Simulation summary

We ran HSE06 on HgZn<sub>3</sub>SeTe<sub>3</sub> (Amm2, orthorhombic) and found that its calculated largest E<sub>g</sub> near the Fermi energy is 0.915 eV and its calculated energy gap between occupied and unoccupied states is 0.915 eV. When the Vac<sub>Cr</sub><sup>0</sup> defect in Ca<sub>2</sub>CrTaO<sub>6</sub> (C2/m, monoclinic) (40-atom cell) is calculated with HSE06 (remark: not the ground state; doubtful: the result may owe much to the strain of another method's geometry), the calculated largest E<sub>g</sub> near the Fermi energy is 1.363 eV and the calculated energy gap between occupied and unoccupied states is 1.363 eV. In the lab, undoped BaGe7P12 (R-3) shows a band gap of 1.6 eV (powder, diffuse reflectance). We ran HSE06 on the Pb<sub>Ge</sub> defect (6-fold site) in BaGe<sub>7</sub>P<sub>12</sub> (R-3, rhombohedral) (7.14% Pb) and found that its calculated largest E<sub>g</sub> near the Fermi energy is 1.339 eV and its calculated energy gap between occupied and unoccupied states is 1.339 eV. When InAl<sub>2</sub>BN<sub>4</sub> (P-42m, tetragonal) is calculated with PBEsol, the calculated largest E<sub>g</sub> near the Fermi energy is 1.981 eV and the calculated energy gap between occupied and unoccupied states is 1.981 eV.